Calculated properties

compound & space group & case & method & remark & result & experimental value \\
\hline
SnNbO4(010) slab & No. 8 & - & r2SCAN & - & surface energy 0.64 J/m2 & - \\
ordered Sb2Te1.5Se1.5 & No. 160 & - & optB86b-vdW & - & density 6.15 g/cm³; energy above competing phases 1 meV/atom & - \\
spinel CuCr2Se4 & - & - & r2SCAN & - & volume 19.9 Å³/atom & volume 19.72 Å³/atom (293 K, diffraction) \\
BaSn3O4 & No. 190 & - & r²SCAN, at 300 K with vibrations & - & volume at 300 K with vibrations by r2SCAN 19.84 Å³ per atom & - \\
delta-NiIn(211) slab & - & - & r2SCAN & - & adsorption energy of whole H2O in r2SCAN -0.30 eV & - \\
AlB2-type CrB2 & No. 191 & - & r2SCAN & - & largest atomic moment 1.91 μB; magnetisation 0.00 T; size of the spin polarisation at Fermi level 0.00 %; lead of parallel spins over the best other order -28 meV per magnetic atom & ordered moment 0.5 μB (for Cr, in a cycloidal order, by neutron scattering, on a very thin sample) \\
LiHgAsO4 & Cmcm & - & r2SCAN & - & shear modulus 19 GPa; Young's modulus 54 GPa & - \\
LiCo11Ga24 & No. 139 & - & r2SCAN & - & volume 14.7 Å³/atom & - \\
Cu3MgFe2O8 & No. 166 & - & r²SCAN+U & - & formation energy -1.34 eV/atom & - \\
Y2Ag3Cd3 & No. 160 & - & r²SCAN+rVV10 & - & bulk modulus 81 GPa & - \\
CrZr8Si7O32 & No. 82 & - & PBE0 & the magnetic order is undecided & largest atomic moment 1.53 μB; magnetisation 0.05 T & - \\
Li2Co3B2 & Pbam & - & r2SCAN & - & largest atomic moment 0.60 μB; magnetisation 0.00 T; size of the spin polarisation at Fermi level 0.00 %; lead of parallel spins over the best other order -9 meV per magnetic atom & - \\
Co(SCN)2 & No. 12 & - & r²SCAN+U & - & volume 17.4 Å³/atom & volume 16.55 Å³/atom (2 K, diffraction) \\
GaAl3O6 & P-1 & Li on Ga's site & the study of a defect (r²SCAN, against HSE06's band edges, with one trapped carrier's self-interaction removed) & - & defect's formation energy in mid-gap, under the growth that favours it 2.01 eV & - \\
AgNbO3 & No. 161 & - & HSE06 & - & volume 12.3 Å³/atom & AgNbO3 (Pbcm): volume 12.15 Å³/atom (292 K, diffraction) \\
Na3Ti2Si2O8(PO4) & No. 9 & - & r²SCAN+rVV10 & - & density 3.08 g/cm³; energy above competing phases 32 meV/atom; cohesive energy 5.91 eV/atom & - \\
B2 FeCo & Pm-3m & (110) surface & r2SCAN & - & surface energy 2.67 J/m2 & - \\
La7Y24SnO48 & No. 148 & - & HSE06 & the magnetic order is undecided & largest atomic moment 0.19 μB; magnetisation 0.01 T & - \\
ordered In0.5Al0.5N & No. 33 & - & r2SCAN & - & electronic permittivity by r2SCAN 5.49 & - \\
ThCu4Zn2 & No. 139 & - & r2SCAN & - & shear modulus 52 GPa; Young's modulus 136 GPa & - \\
Zr3GaC2 & No. 194 & dilute Sn impurity & r2SCAN & - & heat of solution of Sn -1.26 eV; heat of solution of Sn at saturation -0.21 eV; change of volume by one atom of Sn 3.9 Å³ & - \\
Cr47C48P & P-62m & - & PBEsol & - & formation energy -0.09 eV/atom & - \\
beta-Ge3N4 & - & neutral missing N atom (V_N), under nitrogen-rich conditions & r2SCAN & - & formation energy 3.07 eV & - \\
rutile SnO2 & P42/mnm & (310) surface & r2SCAN & - & surface energy 1.64 J/m2 & - \\
CaLaGe3 & No. 63 & - & r2SCAN & - & density 5.40 g/cm³; energy above competing phases 46 meV/atom; cohesive energy 4.25 eV/atom; states at Fermi level 0.37 per eV per atom & - \\
PrAuGa2 & No. 166 & - & r2SCAN & - & density 9.75 g/cm³; energy above competing phases 139 meV/atom; states at Fermi level 0.52 per eV per atom & - \\
Cs3LaV2O8 & No. 164 & - & r2SCAN & - & bulk modulus 43 GPa & - \\
KLaSiSe4 & P21 & - & HSE06 & - & calculated least direct gap 3.21 eV & - \\
MgPd6Sn & No. 123 & - & r²SCAN+rVV10 & - & calculated band gap 0.00 eV & - \\
MoSi15C16 & No. 217 & - & r2SCAN & - & shear modulus 180 GPa; Young's modulus 425 GPa & - \\
ScNiP(210) slab & No. 62 & non-spin-polarized & r2SCAN & - & surface energy 1.40 J/m2 & - \\
RhBO3 & No. 167 & - & HSE06 & - & least vertical distance from the electrons' band to the next, near its edge, in HSE06, up to 5 eV 0.65 eV & - \\